When orthorhombic calcium diazenide (space group Immm, #71) is calculated with r2SCAN, the energy of formation is -0.61 eV per atom.

We ran r2SCAN on chalcopyrite BeSiAs₂ and found that its electronic permittivity by r2SCAN is 9.64.

When tetragonal Ba₂HfSnO₆ (space group P4/mmm, #123) (carriers: electrons) is calculated with a calculation of masses (PBEsol's bands fitted to HSE06's, without spin-orbit coupling), the least vertical distance from the electrons' band to the next, near its edge, in HSE06 is 1.04 eV.

When HfAl2 (space group Cmmm) is calculated with r2SCAN, the resistivity at 300 K of a square wire 8 nm wide in r2SCAN is 28.0 μΩ cm.

When cubic Hg₃Pb (space group Pm3̄m, #221) is calculated with r2SCAN, the density is 12.83 g/cm³, the cohesive energy is 0.99 eV/atom and the states at Fermi level is 0.55 per eV per atom.

When tetragonal LiCaTeI (space group P4/mmm, #123) is calculated with r2SCAN+rVV10, the density is 4.14 g/cm³, the energy above competing phases is 59 meV/atom and the cohesive energy is 3.54 eV/atom.

When tetragonal ZrTa₂ (space group I4/mmm, #139) is calculated with r2SCAN+rVV10, the volume is 19.6 Å³ per atom.

We ran r2SCAN+rVV10 on trigonal RbNa₂Nb₃O₉ (space group P3c1, #158) and found that its largest coupling of a longitudinal thickness vibration is 49.1 %, its largest longitudinal piezoelectric strain coefficient is 177.6 pC/N, its largest longitudinal piezoelectric stress coefficient is 6.96 C/m², its largest transverse coefficient e31,f of a clamped film is 11.58 C/m², its largest longitudinal piezoelectric voltage coefficient is 103.5 mV m/N and its largest harvesting figure e31,f²/ε is 98.4 GPa.

When tetragonal aluminum vanadate (space group I4₁/a, #88) is calculated with r2SCAN, the calculated band gap is 3.10 eV.

When tetragonal K₄Cd₆As₅ (space group I4/mmm, #139) (wavelength: 1550, thickness: 10) is calculated with r2SCAN, the redness a* is 1, the yellowness b* is -2, the chroma C* is 2, the share of sunlight that a flat surface absorbs is 66 %, the transmittance of daylight through a film 10 nm thick is 39 % and the width of the hyperbolic range of photon energy is 0.49 eV.

When NaAsSe2 (Pc) is measured, the band gap is 1.75 eV (powder, optical absorption edge). When monoclinic NaAsSe₂ (space group Pm, #6) is calculated with r2SCAN+rVV10, the calculated band gap is 0.46 eV.

When monoclinic lithium tungstate (space group P2₁/c, #14) (window: 700 1400) is calculated with r2SCAN, the scattering efficiency of the strongest Raman line between 700 and 1400 cm⁻¹ is 371.9 10⁻⁹ per cm and steradian, the scattering efficiency of all the Raman lines between 700 and 1400 cm⁻¹, longitudinal ones aside is 790.7 10⁻⁹ per cm and steradian, the share of the strongest Raman line between 700 and 1400 cm⁻¹ in the spectrum's area is 27 % and the highest vibration at Γ, without the longitudinal shift is 857 cm⁻¹.

When tetragonal KHCl₂ (space group I4/mcm, #140) is calculated with r2SCAN+rVV10, the volume is 22.6 Å³ per atom.

We ran r2SCAN+rVV10 on rhombohedral BaCaTe₂S₆ (space group R3, #146) and found that its density is 3.63 g/cm³, its energy above competing phases is 69 meV/atom and its cohesive energy is 3.76 eV/atom.

We ran HSE06+D3 on rhombohedral BaSrO₂ (space group R3̄m, #166) and found that its volume is 18.4 Å³ per atom.

When CaCdSbBr (space group P-3m1) is calculated with r2SCAN, the mean electron mass is 0.40 electron masses.

When Li2SiO3 (space group Cmc21) is calculated with r2SCAN, static, by perturbation theory, the powder's static d is 0.29 pm/V and the static d for like polarisations in the best direction is 0.67 pm/V.

We ran HSE06 on monoclinic hafnium carbodiimide (space group C2/c, #15) and found that its calculated least direct gap is 3.84 eV.

Measurements on Ba2PbO4 (I4/mmm) find a volume of 17.53 Å³/atom (diffraction). We ran r2SCAN on Ruddlesden-Popper Ba2PbO4 (space group I4/mmm) and found that its volume is 17.8 Å³ per atom.

When tetragonal YAlSi (space group I4₁md, #109) is calculated with r2SCAN, the density is 3.93 g/cm³, the energy above competing phases is -11 meV/atom, the cohesive energy is 4.80 eV/atom and the states at Fermi level is 0.07 per eV per atom.

We ran r2SCAN on trigonal GeNbS₄ (space group P3̄m1, #164) (element: Cu) and found that its mean binding energy of Cu in the voids is 0.09 eV per atom, its swelling on filling with Cu is 7.1 % and its Cu atoms taken up per formula unit is 1.

When cubic MgCdO₂ (space group Fd3̄m, #227) (gap: HSE06, wavelength: 589, thickness: 500) is calculated with r2SCAN, the calculated Kane energy of the transition across the least direct gap is 0.00 eV.

When LiCu2O3 (space group Pmmn) is calculated with r2SCAN, from the optical spectrum, the plasma energy of the free electrons is 3.63 eV.

When orthorhombic nitryl chloride (space group Cmcm, #63) is calculated with optB86b-vdW, the calculated band gap is 2.69 eV.